DFT results

* Y6MgSi2Se14 in P3: hybrid DFT (HSE06) theoretical least direct gap 2.90 eV, theoretical band gap with spin-orbit coupling 2.59 eV, theoretical least direct gap with spin-orbit coupling 2.80 eV
* scheelite-type CaMoO4: hybrid DFT (HSE06) theoretical least direct gap 4.88 eV, theoretical band gap with spin-orbit coupling 4.88 eV; vs measured: band gap 4.76 eV (single crystal, optical absorption edge)
* KCuF6 in R-3m: hybrid DFT (HSE06) theoretical least direct gap 2.59 eV, theoretical band gap with spin-orbit coupling 2.55 eV
* Pm2UO6 in Immm: hybrid DFT (HSE06) (remark: 4f levels left out) theoretical least direct gap 3.20 eV, theoretical band gap with spin-orbit coupling 3.00 eV, theoretical least direct gap with spin-orbit coupling 3.07 eV